Computed values

CuO (space group Cmce) (+1.5% shear strain between [010] and [100]) was studied in rev-vdW-DF2, where its calculated bandgap equals 0.00 eV.
Within PBEsol+D3, brownmillerite Ba2In2O5 is found to have a calculated bandgap of 0.96 eV. Experiment gives Ba2In2O5 (Ima2) an optical gap of 2.94 eV (at an unstated temperature, by diffuse reflectance spectroscopy, on a polycrystal).
Within mBJ, Mg1 Pb3 S2 Se1 Te1 (space group P1, no. 1) is found to have a calculated bandgap of 1.24 eV.
LiH4PCO3 (space group P2_1/c, no. 14) (+2.4% uniaxial strain along [010]) was studied in HSE06+D3(BJ), where its calculated bandgap equals 7.60 eV.
Ag1 Co3 In2 Ni2 (space group R3m, no. 160) (on the lattice of Pd3Ni2AgIn2) was studied in r2SCAN+rVV10, where its calculated bandgap equals 0.00 eV.
Within MS2, Cr2 Nb6 Sn1 (space group Imm2, no. 44) (+1.5% biaxial strain in the (001) plane) is found to have a calculated bandgap of 0.00 eV.
Within LDA, Cu1 Ir4 Ni1 W2 (space group P4/nmm, no. 129) is found to have a calculated bandgap of 0.00 eV.
Within r2SCAN+D3(BJ), Ga1 Se1 Te1 Tl1 (space group P-6m2, no. 187) (-3% biaxial strain in the (0001) plane) is found to have a calculated bandgap of 0.00 eV.
Ga2 Mn1 Ni1 Rh2 Ti2 (space group P-4m2, no. 115) was studied in HSE12+SOC, where its calculated bandgap equals 0.00 eV.
Cd2 Mg2 Se3 Te1 (space group Cm, no. 8) was studied in WC, where its calculated bandgap equals 1.30 eV.
Within rVV10, Ge3 Sc1 (space group Cmcm, no. 63) is found to have a calculated bandgap of 0.00 eV.
C4Cl3CoO4Ge (space group R3) (at 1 GPa) was studied in r2SCAN+D3(BJ), where its calculated bandgap equals 3.30 eV.